- BaMnWO6 (space group P312, no. 149): GW (G₀W₀@r2SCAN) calculated energy band gap 3.65 eV
- Cu2ZnSnSe4 (space group I-42m, no. 121), -0.8% uniaxial strain along [110]: PET-OMAD-S (machine-learned potential) atomic volume 22.6 Å³/atom [experiment: unstrained Cu2ZnSnSe4 (I-42m): volume = 22.93 Å³/atom (diffraction)]
- CoCuAl2 (space group Cmme, no. 67), on the lattice of IrCuAl2: PBEsol (remark: doubtful) electron-phonon resistivity at 300 K 23.7 μΩ·cm
- SrTeF6 (space group C2/m, no. 12): r²SCAN (remark: doubtful) effective mass of electrons 1.19 m₀